First-principles data

| compound | symmetry | case | method | result | measured |
|---|---|---|---|---|---|
| Al3GaO6 | Pc | +1% uniaxial deformation along [010] | LMBJ | computed band gap 6.44 eV | Al3GaO6 (alloy, R-3c): band gap = 7.88 eV (film, XPS energy-loss onset) |
| BeCd2Se3 | P3m1 | - | DFT (PBEsol) | lowest optical phonon at the zone centre (negative if imaginary) 23.17 cm⁻¹ | - |
| SrLaAgSe3 | C2/m | - | DD-RSH-CAM+SOC | computed band gap 2.00 eV | - |
| CdBeSSe | Pmn21 | - | r²SCAN+D3(BJ)-ATM | mean electronic relative permittivity 5.625; long-wavelength refractive index (mean over directions) 2.372 | - |